First-principles data

B1 K1 Li2 N2 in I4/mmm / GGA-PBEsol / effective mass of electrons 0.49 m_0
Rb2NaCaF6 in Fm-3m / HSE06 / V/N 17.9 Å³ per atom
HfRh2Al in Fm-3m / HSE06 / V/N 15.3 Å³ per atom
NaBiSeTe in R3m / vdW-DF-C09 (remark: without LO-TO splitting) / highest-frequency Γ mode without LO–TO splitting 165 cm-1
LaCuAl3 intermetallic in I4mm / optB88-vdW / density of states within about 0.2 eV of the Fermi energy 0.294 states/eV per atom
gallium suboxide in P63mc / RPA@r2SCAN / enthalpy of formation -0.83 eV/atom; vs experimental value: Ga2O (phase not stated): formation enthalpy = -84.3 kcal/mol (298 K)
chalcopyrite BeGeN2, +0.8% (100) biaxial strain / GGA-PBEsol / theoretical bandgap energy 2.97 eV; vs experimental value: unstrained BeGeN2 (Pmc21): band gap = 4.9 eV (powder, diffuse reflectance)
La3FeBi in R3m, +2% biaxial strain in the (0001) plane / r²SCAN (remark: doubtful) / distance from Bi to its farthest first-shell neighbor 3.789 Å
Ag1 Cs1 F6 Fr1 Ga1 in F-43m / GGA-PBEsol / static dielectric constant κ 9.1
CsLiS (cesium lithium sulfide) in P-6m2 / MACE-MPA-0 (machine-learned potential) / V/N 28.1 Å³ per atom
Mo5Pt intermetallic in Cmmm / PET-MAD-S 1.6 (machine-learned potential) / enthalpy of formation 0.02 eV/atom
NaK2P in Fm-3m / r²SCAN / frequency of the lowest Γ-point optical mode (negative values denote imaginary frequencies) 19.38 cm-1 / optical birefringence (extraordinary minus ordinary) 0.000